We ran AMSET without the carriers' screening of phonons (r2SCAN's bands fitted to HSE06's, with spin-orbit coupling) on Cu2MgGeTe4 (I-42m) (temperature: 900, bands: hse06, carriers: holes, doping: 19) and found that its p-type Seebeck coefficient S (10¹⁹ cm⁻³, 900 K, AMSET) is 401 μV/K, its peak thermoelectric power factor (PF) for holes calculated with AMSET at 900 K is 41.2 μW/(cm K²), its maximum p-type power factor along the best axis at 900 K from AMSET is 41.9 μW/(cm K²), its AMSET peak σS² along the most favorable axis divided by σS² along the least favorable axis at equal p-type doping and 900 K is 1.1 and its maximum p-type thermoelectric figure of merit at 900 K (assumed κ_L) is 1.73. We ran r2SCAN on B2 ScPt and found that its heat of formation is -1.3 eV/atom. As measured, ScPt (Pm-3m) has a formation enthalpy of -209.6 kJ/mol, or -1.086 eV/atom. When iron(II) niobate (Pbcn) is calculated with r2SCAN+U (remark: the magnetic order is undecided), the maximum local magnetic moment is 3.48 μB, the spontaneous magnetization is 0.00 T and the min(E_non-FM) − E_FM is 0.0 meV per magnetic atom. When it is measured, the ordered moment is 3.87 μB (for Fe, 4.2 K). We ran r2SCAN+U on CuTi2O5 (C2/c) and found that its heat of formation is -2.6 eV/atom.